Simulation summary

When AuCu5Cl6 (P3m1) is calculated with SevenNet-0 (machine-learned potential), the volume is 20.7 Å³/atom.
We ran DFT (PBEsol) on Sn2CSi5 (Cmm2) and found that its volume is 20.2 Å³/atom.
We ran rev-vdW-DF2 on orthorhombic AlBN2 (Amm2, #38) and found that its volume is 10.6 Å³/atom.
When ZnGa2S4 (P-42m) is calculated with DFT (PBEsol), the volume is 20.2 Å³/atom.
When monoclinic HfZr3N4 (C2/m, #12) (+0.8% strain applied along the [010] axis) is calculated with DFT (PBEsol), the volume is 11.7 Å³/atom.
We ran DFT (r2SCAN) on HfTiN2 (Pmmn) (-2% biaxial strain in the (001) plane) and found that its volume is 10.4 Å³/atom.
We ran DFT-LDA on face-centered cubic gold and found that its volume is 16.6 Å³/atom. Measurements on Au (Fm-3m) find a volume of 16.96 Å³/atom (diffraction).
When monoclinic ScIn3N4 (Cm, #8) (+2.4% equibiaxial strain in (001)) is calculated with DFT (PBEsol), the volume is 15.5 Å³/atom.